Simulation summary

| Crystal | Space group | System | Theory | Result | experimental value |
|---|---|---|---|---|---|
| L10 FeNi | - | uniaxially strained by +1.5% along [100] | WC | total magnetic moment per atom 1.63 μ_B/atom | unstrained Fe0.5Ni0.5 (alloy, Fm-3m): saturation moment per atom = 1.56 μB (single crystal, 300 K, disordered, volume magnetization) |
| rhombohedral GaCuPdBa | R3m | -3% isotropic strain within the (0001) plane | r²SCAN | volume 22.5 Å3/atom | - |
| tetragonal Ru2HfP2 | I4/mmm | - | PET-MAD-S 1.6 (machine-learned potential) | volume 14.4 Å3/atom | - |
| rhombohedral ordered Ge0.625Sn0.375 | R3m | - | GGA-PBEsol | near-Fermi-level density of states (DOS, window half-width ≈ 0.2 eV) 0.081 states/eV per atom | - |
| trigonal ordered Mg0.25Cd0.75Se0.25Te0.75 | P3m1 | +1.5% [11-20] uniaxial strain, lateral dimensions fixed | PET-MAD-S 1.6 (machine-learned potential) | total energy per atom referenced to zero strain 1.260 meV/atom; σ_uniaxial (tensile > 0) 0.819 GPa | - |
| SrAgP | P-6m2 | - | PET-OMAD-S (machine-learned potential) | ΔHf -0.75 eV atom⁻¹ | - |
| inverse Heusler GaNiFe2 | - | - | r²SCAN | lattice constant a 5.722 Å; ρ_calc 8.511 g/cm³; average distance from each atom to its closest neighbor 2.478 Å | a = 5.776 Å (inverse Heusler, Hg2CuTi type, XRD refinement) |
| triclinic Al2Te2S | P1 | - | r²SCAN | ΔHf -0.74 eV atom⁻¹ | - |